First-principles data

Compound, Symmetry, System, expt., Theory, Remark, Result
Al7 N1 Sb6, I4̄m2, -, -, MS0, -, harmonic average of the effective mass of holes over crystal directions 0.243 mₑ
Co1 Ni3 V2, P4/mmm, -, -, LDA+SOC, -, density of states N(E) averaged over approximately E_F ± 0.2 eV 1.166 states/eV per atom; highest spin moment of any atom 1.512 μ_B; largest orbital moment magnitude on any atom 0.076 μ_B
Cu1 La4 O7, C2/m, +1.6% uniaxial strain parallel to [100], -, GGA-PBEsol, -, computed E_g 0.0 eV
Hg2 S1 Se2 Sn2 Te1, Cm, -, -, r²SCAN-L, -, density of states N(E) averaged over approximately E_F ± 0.2 eV 0.216 states/eV per atom
graphite (C), P6₃/mmc, -0.75% uniaxial strain parallel to [11̄00], -, rVV10, -, "strain energy 1.647 meV/atom; σ (uniaxial, tension positive) -7.748 GPa"
Ge1 Mn1 Se3, Cmcm, -, -, r²SCAN, -, magnetization M 0.7 μB/atom
Ti3Ni3GeSi2, Imm2, on the lattice of Ti3Pt3GeSi2, -, GGA-PBEsol, -, strong optical absorption onset E_onset at 10 μm⁻¹ 1.206 eV; 589 nm reflectivity 57.19 %; n at 589 nm 4.126; optical extinction coefficient at a wavelength of 589 nm 3.504; n at 193 nm 1.157; optical extinction coefficient at a wavelength of 193 nm 2.260
In₂Te₅(II), -, -, In2Te5 (phase not stated): formation enthalpy -175.3 kJ/mol (298.15 K), rVV10, -, formation energy -0.2 eV atom⁻¹
Sc3IrO6, R-3, +0.5% biaxial strain in the (0001) plane, -, GGA-PBEsol, -, harmonic average of the effective mass of holes over crystal directions 2.369 mₑ; strain energy 0.310 meV/atom; mean in-plane normal stress in the tension-positive convention 0.978 GPa
Co1 Ni1 Ru2 Si4 Sr4, C2, -, -, MACE-MPA-0 (machine-learned potential), -, cell volume per atom 24 Å^3/atom
Al2 Cu1 Ti2, R3m, +1% uniaxial strain parallel to [0001], -, PET-OMAD-S (machine-learned potential), -, "strain energy 0.842 meV/atom; σ (uniaxial, tension positive) 1.595 GPa"
W, I4/mmm, -, "W (Im-3m): volume 15.85 Å³/atom (298 K, diffraction)", HSEsol, -, cell volume per atom 16 Å^3/atom
Hg2 Mg5 S4 Se3, R3m, +1.5% equibiaxial strain in (112̄0), -, PET-MAD-S 1.6+D3(BJ) (machine-learned potential), -, strain energy 2.664 meV/atom; mean in-plane normal stress in the tension-positive convention 1.175 GPa
Cd3SnS3Te, Amm2, -, -, OFR2, doubtful: it includes the strain energy of another functional's geometry, formation energy -0.5 eV atom⁻¹
Cu2 O6 Pb1 Sr3, P1, ordered variant in Cm, -, GGA-PBEsol, -, a-axis length 5.258 Å; cell length b 5.258 Å; cell length c 6.796 Å; density 6.686 g cm⁻³; average nearest-neighbor distance 2.119 Å
wurtzite ZnO, P6₃mc, -1.2% equibiaxial strain in (101̄0), "unstrained ZnO (P63mc): volume 11.90 Å³/atom (293 K, diffraction)", r²SCAN, -, cell volume per atom 12 Å^3/atom
Ge2 W1, P6₂22, -, -, MS1, -, cell volume per atom 15 Å^3/atom
O6 P2 Pt1 Sr1, R3̄m, -, -, HSE, -, 589 nm reflectivity 14.93 %; n at 589 nm 2.259; optical extinction coefficient at a wavelength of 589 nm 0.000; n at 193 nm 2.307; optical extinction coefficient at a wavelength of 193 nm 1.474
Ag3 Ga2 La1 O6, C2/m, +2% uniaxial strain parallel to [100], -, HSE, -, cell volume per atom 14 Å^3/atom
F6 Zn1 Zr1, P3̄1c, in the ZnTiF₆ lattice, -, GGA-PBEsol, -, average nearest-neighbor distance 2.001 Å; average Zr-site bond length (6 nearest neighbors) 2.002 Å
C₁₂H₁₄N₄O₆Zn, P1̄, P = 1 GPa, -, DSH, -, computed E_g 6.0 eV
S1 Sn1 Te1, Pm, "ordered, space group Pm, 63% unlike pairs", -, rev-vdW-DF2, -, formation energy -0.3 eV atom⁻¹
Se3 Zr1, P2₁/m, -0.8% uniaxial strain parallel to [001], unstrained Se3 Zr1 (P21/m): volume 23.74 Å³/atom (diffraction), rev-vdW-DF2, -, cell volume per atom 24 Å^3/atom
Au3 Cu1 Eu2 Si4, C222, -, -, GGA-PBEsol, -, cell volume per atom 18 Å^3/atom
Ag2 Hf1 O6 W1, R3, -, -, DFT-LDA, -, computed E_g 1.9 eV
K3 Nb1 O2 S1 Se1, Cmm2, -, -, HSE, -, formation energy -1.8 eV atom⁻¹
C2 Nb1 Si1 Ti3, Cmcm, -, -, vdW-DF3-opt2, -, formation energy -0.8 eV atom⁻¹
C1 O1 Te1, R3m, -1% uniaxial strain parallel to [112̄0], -, vdW-DF-cx, -, cell volume per atom 27 Å^3/atom
Li2 Ni1 O4 Pb1, P2/m, -, -, CHGNet 0.3.0 (machine-learned potential), -, "arithmetic mean of the Voigt and Reuss shear moduli 28.92 GPa; Hill-averaged Young's modulus 77.66 GPa; Poisson's ratio (Hill) 0.343; speed of sound (longitudinal, polycrystalline) 4.274 km/s; transverse elastic wave velocity in the polycrystal 2.091 km/s; Debye temperature from elastic constants 316.4 K"
Nb1 O5 V1, P4/nmm, -, -, r²SCAN, -, a-axis length 6.772 Å; cell length c 4.088 Å; density 3.965 g cm⁻³; average nearest-neighbor distance 1.727 Å
Bi1 Ca2 I1, R3̄m, -, -, HSE, -, computed E_g^dir 1.735 eV; harmonic average of the effective mass of holes over crystal directions 0.388 mₑ
Cu3 Mo3 Ru2, R32, -, -, HSE, -, density of states N(E) averaged over approximately E_F ± 0.2 eV 0.433 states/eV per atom; arithmetic mean of the Voigt and Reuss shear moduli 79.97 GPa; Hill-averaged Young's modulus 214.0 GPa; elastic modulus C11 351.4 GPa; elastic modulus C12 161.8 GPa; elastic modulus C13 162.6 GPa